Calculated properties

We ran PBEsol on Nb₃AsP₂ (space group Fdd2, #43) and found that its atomic volume is 16.1 Å^3/atom.

When 2H-MoTe₂ (space group P6₃/mmc, #194) (-0.5% uniaxial strain along [0001]) is calculated with r2SCAN+rVV10, the atomic volume is 25.7 Å^3/atom. When unstrained MoTe2 (P63/mmc) is measured, the volume is 24.96 Å³/atom (diffraction).

We ran PBEsol on GaAlBi2 (space group I-42d) and found that its atomic volume is 31.9 Å^3/atom.

When SrHfO3 (space group R-3) is calculated with r2SCAN, the atomic volume is 14.8 Å^3/atom.